We ran DFT-PBEsol on Cs2LiCrH6 (space group P-3m1, no. 164) (remark: without LO-TO splitting) and found that its top optical phonon is 1494 cm⁻¹. We ran r2SCAN+D3(BJ) on PbH3BrClF (space group Pnma, no. 62) (at 2 GPa) (remark: without LO-TO splitting) and found that its top optical phonon is 1959 cm⁻¹. When SrCa2Al4O9 (space group R32, no. 155) is calculated with MACE-MPA-0+D3(BJ) (machine-learned potential) (remark: without LO-TO splitting), the top optical phonon is 825 cm⁻¹. We ran GFN1-xTB (tight binding) on B5AlN4As2 (space group R3, no. 146) (remark: without LO-TO splitting) and found that its top optical phonon is 1087 cm⁻¹. When ordered SnZnSe0.5Te1.5 (space group P3m1, no. 156) is calculated with SevenNet-0+D3(BJ) (machine-learned potential) (remark: without LO-TO splitting), the top optical phonon is 186 cm⁻¹. We ran DFT-PBEsol on KLaTe4 (space group P4/nbm, no. 125) (remark: without LO-TO splitting) and found that its top optical phonon is 172 cm⁻¹. When C7H3F2N (space group P21/m, no. 11) is calculated with r2SCAN+D3(BJ) (remark: without LO-TO splitting), the top optical phonon is 3239 cm⁻¹. We ran rVV10 on C10Br8N2 (space group P21/c) (remark: without LO-TO splitting) and found that its top optical phonon is 2078 cm⁻¹. We ran DFT-PBEsol on UFe4Al (space group F-43m, no. 216) (remark: doubtful; without LO-TO splitting) and found that its top optical phonon is 347 cm⁻¹. When CdSb2 (space group I4122, no. 98) is calculated with DFT-PBEsol (remark: without LO-TO splitting), the top optical phonon is 172 cm⁻¹. We ran SG4 on Hf4Mo (space group R-3m, no. 166) (remark: without LO-TO splitting) and found that its top optical phonon is 192 cm⁻¹. When Ta3W3Ru2 (space group Immm, no. 71) is calculated with MACE-MPA-0 (machine-learned potential) (remark: without LO-TO splitting), the top optical phonon is 168 cm⁻¹. We ran PET-OMAD-S (machine-learned potential) on Ti2BAs (space group Cmcm, no. 63) (remark: without LO-TO splitting) and found that its top optical phonon is 572 cm⁻¹. We ran PET-OMat-S (machine-learned potential) on HfZrNbSe6 (space group P3m1) (remark: doubtful: it relaxed to a cell whose proportions differ from the given one's by over 8%; without LO-TO splitting) and found that its top optical phonon is 169 cm⁻¹. When Pd9NiCu2 (space group P4/mmm, no. 123) is calculated with PET-OMat-S (machine-learned potential) (remark: without LO-TO splitting), the top optical phonon is 221 cm⁻¹. We ran r2SCAN+D3(BJ) on C2H6Br2SSe (space group P21/c, no. 14) (at 1 GPa) (remark: without LO-TO splitting) and found that its top optical phonon is 3188 cm⁻¹. We ran DFT (LDA) on SbInF6 (space group R-3) (remark: doubtful: it relaxed to a cell whose proportions differ from the given one's by over 8%; without LO-TO splitting) and found that its top optical phonon is 527 cm⁻¹. We ran PET-OMat-S (machine-learned potential) on Al6Se3S2 (space group R-3m, no. 166) (remark: without LO-TO splitting) and found that its top optical phonon is 392 cm⁻¹. We ran DFT-PBEsol on NiPdSi (space group P4/nmm) (remark: without LO-TO splitting) and found that its top optical phonon is 437 cm⁻¹. We ran PET-OMat-S (machine-learned potential) on Nb5Mn3 (space group P4/mmm, no. 123) (remark: without LO-TO splitting) and found that its top optical phonon is 269 cm⁻¹. When Cr2WCo5 (space group Cmmm, no. 65) is calculated with SevenNet-0 (machine-learned potential) (remark: without LO-TO splitting), the top optical phonon is 255 cm⁻¹. When Ag2HfTeO6 (space group R3) is calculated with SevenNet-l3i5 (machine-learned potential) (remark: without LO-TO splitting), the top optical phonon is 634 cm⁻¹. We ran PET-OMat-S (machine-learned potential) on AgCuAuSn (space group Pmmm) (remark: without LO-TO splitting) and found that its top optical phonon is 148 cm⁻¹. When UNi5 (space group F-43m) is calculated with PET-OMat-S (machine-learned potential) (remark: without LO-TO splitting), the top optical phonon is 396 cm⁻¹. We ran MACE-MPA-0 (machine-learned potential) on Cu4In3 (space group I4/mmm) (remark: without LO-TO splitting) and found that its top optical phonon is 165 cm⁻¹. We ran DFT (r2SCAN) on NbMn2Fe (space group P4/mmm) (remark: doubtful: it relaxed to a cell whose proportions differ from the given one's by over 8%; without LO-TO splitting) and found that its top optical phonon is 261 cm⁻¹. We ran DFT-PBEsol on C15 YNi2 (remark: without LO-TO splitting) and found that its top optical phonon is 265 cm⁻¹. We ran PET-OMat-S (machine-learned potential) on BaYFeNiO5 (space group P4mm, no. 99) (remark: without LO-TO splitting) and found that its top optical phonon is 628 cm⁻¹. In the lab, C10H8Br2Fe (P21) at ambient pressure shows a highest zone-centre phonon of 3110 cm⁻¹ (powder, 295 K, FTIR in KBr pellet). When C10H8Br2Fe (space group P21, no. 4) (at 1 GPa) is calculated with HSE06+D3(BJ) (remark: without LO-TO splitting), the top optical phonon is 3294 cm⁻¹. When Ti2IrAl3 (space group Cmmm, no. 65) is calculated with MACE-MPA-0 (machine-learned potential) (remark: without LO-TO splitting), the top optical phonon is 313 cm⁻¹. We ran PET-OMAD-S (machine-learned potential) on Ga6AlAsSb6 (space group Imm2, no. 44) (remark: without LO-TO splitting) and found that its top optical phonon is 319 cm⁻¹. When Hg2Cd2STe3 (space group Pmmm) is calculated with MACE-MPA-0 (machine-learned potential) (remark: without LO-TO splitting), the top optical phonon is 143 cm⁻¹.